Simulation summary

We ran HSE06@PBE on CsCl (space group P63/mmc) and found that its calculated band gap is 5.75 eV. In experiments on CsCl (Pm-3m), the band gap is 8.3 eV.

When ZrAl3-type Pd3In (space group I4/mmm) is calculated with r²SCAN, the average volume per atom is 16.0 Å3/atom.

We ran r²SCAN on Hf3SiO8 (space group Cmmm) (Pmmm configuration) and found that its energy relative to the Immm ordering is -5.701 meV per atom.

We ran LDA on SnSTe (space group R3m) and found that its D(E) averaged from about 0.2 eV below to about 0.2 eV above E_F is 0.635 states/eV per atom and its mean Fermi velocity ⟨v_F⟩ is 6.374 10⁵ m/s.

When CuAu-ordered Ga2AsSb (space group P-4m2) is calculated with PBE, the ΔE_f is -0.23 eV/atom.

When cubic ZnS (under an applied pressure of 4 GPa) is calculated with PBEsol+U, the calculated minimum direct band gap is 2.443 eV. When ZnS (sphalerite, F-43m) at ambient pressure is measured, the band gap is 3.6 eV.

When ordered Sn0.375Si0.625 (space group P-43m) ([111] axis strained uniaxially by +1.2%) is calculated with GFN1-xTB (tight binding), the energy relative to the unstrained structure is 0.904 meV per atom and the σ_uniaxial (tensile > 0) is 0.917 GPa.

When SnS2 (space group Pa-3) is calculated with PET-OMat-S+D3(BJ) (machine-learned potential), the average volume per atom is 21.0 Å3/atom.